Pb$_{3}$(AsO$_{4}$)$_{2}$ [R-3m, rhombohedral] was studied in DFT-r2SCAN, where its electron effective mass in the ab plane equals 0.59 m₀ and its electron mass parallel to the c-axis equals 0.92 m₀. Ti$_{2}$Ni$_{2}$Rh [P4/mbm, tetragonal] was studied in DFT-r2SCAN (remark: metallic, and in good metals electrons carry most of the heat), where its K/μ equals 3.12, its speed of longitudinal sound waves equals 5.94 km s⁻¹, its transverse elastic wave velocity v$_{t}$ equals 2.81 km s⁻¹, its Debye sound velocity v$_{D}$ equals 3.16 km s⁻¹, its Debye temperature θ$_{D}$ equals 398 K and its minimum lattice thermal conductivity κ$_{min}$ equals 1.1 W/m-K. Ti3NiIr2In2Al [Amm2] was studied in DFT-r2SCAN, where its L* equals 78, its a* coordinate in CIELAB color space equals 3, its yellowness (b*) equals 0.00 and its metric chroma C*$_{ab}$ equals 3. BaBi$_{2}$CuS$_{4}$ [Cmcm, orthorhombic] was studied in r2SCAN+rVV10, where its L* equals 71, its a* coordinate in CIELAB color space equals -1, its yellowness (b*) equals -6 and its metric chroma C*$_{ab}$ equals 6. Ca6Ag5Sb [Immm] was studied in DFT-r2SCAN, where its V$_{zz}$(Sb) equals -1.42 ×10²¹ V/m², its electric field gradient asymmetry η at the antimony nucleus equals 0.89, its Sb quadrupolar coupling constant C$_{Q}$ (absolute value) equals 18.6 MHz and its highest-frequency Sb NQR line equals 5.01 MHz. KCeVS$_{4}$ [P2$_{1}$/m, monoclinic] was studied in DFT-HSE06, where its calculated minimum direct band gap equals 1.49 eV. Mg$_{3}$In$_{2}$Se$_{6}$ [R3, rhombohedral] was studied in r2SCAN+rVV10, where its elastic constant C$_{15}$ equals -0.1 GPa. Ge2 Mn2 Y1 [I4/mmm, No. 139] was studied in DFT-r2SCAN, where its maximum spin moment within an atomic sphere equals 3.53 μ_B. When it is measured, the ordered moment is 2.23 μB (for Mn, 2 K, neutron powder diffraction). NbMnAu$_{2}$ [P4/mmm, tetragonal] was studied in DFT-r2SCAN, where its 4d-projected electron count per Nb site in the occupied bands equals 4.4, its centroid of the occupied Nb 4d PDOS (E$_{F}$ = 0) equals -2.17 eV, its 3d-projected electron count per Mn site in the occupied bands equals 5.5, its centroid of the occupied Mn 3d PDOS (E$_{F}$ = 0) equals -3.67 eV, its 5d-projected electron count per Au site in the occupied bands equals 9.6 and its centroid of the occupied Au 5d PDOS (E$_{F}$ = 0) equals -5.27 eV. MnNi$_{5}$Pt$_{2}$ [Pbam, orthorhombic] was studied in DFT-r2SCAN, where its shortest Ni–Pt bond length equals 2.55 Å and its shortest Mn–Ni bond length equals 2.58 Å. RbCuF$_{5}$ [P4/mmm, tetragonal] was studied in DFT-r2SCAN, where its maximum spin moment within an atomic sphere equals 0.37 μ_B. Within DFT-r2SCAN, HfTaSi [I4/mmm] (remark: metallic, and in good metals electrons carry most of the heat) is found to have a K/μ of 2.33, a speed of longitudinal sound waves of 4.74 km s⁻¹, a transverse elastic wave velocity v$_{t}$ of 2.47 km s⁻¹, a Debye sound velocity v$_{D}$ of 2.77 km s⁻¹, a Debye temperature θ$_{D}$ of 316 K and a minimum lattice thermal conductivity κ$_{min}$ of 0.79 W/m-K. Rh$_{2}$TiAl [I4/mmm, tetragonal] was studied in DFT-r2SCAN, where its V$_{zz}$(Al) equals -0.09 ×10²¹ V/m², its electric field gradient asymmetry η at the aluminum nucleus equals 0.00, its Al quadrupolar coupling constant C$_{Q}$ (absolute value) equals 0.333 MHz and its highest-frequency Al NQR line equals 0.100 MHz. V3W4Cr [P4/mmm] was studied in DFT-r2SCAN, where its ε$_{1}$ at 633 nm equals 1.8 and its imaginary part of the dielectric function at 633 nm equals 26. CsRb$_{2}$AgS$_{2}$ [Pnnm, orthorhombic] was studied in r2SCAN+rVV10, where its volume per atom equals 33.6 A^3/atom. Within r2SCAN+rVV10, TlOsOCl$_{4}$ [C2/m, monoclinic] is found to have a 2p-projected electron count per O site in the occupied bands of 4.7, a centre of gravity of the occupied O 2p states with respect to the top of the valence band of -4.92 eV, a 3p-projected electron count per Cl site in the occupied bands of 5.3 and a centre of gravity of the occupied Cl 3p states with respect to the top of the valence band of -3.08 eV.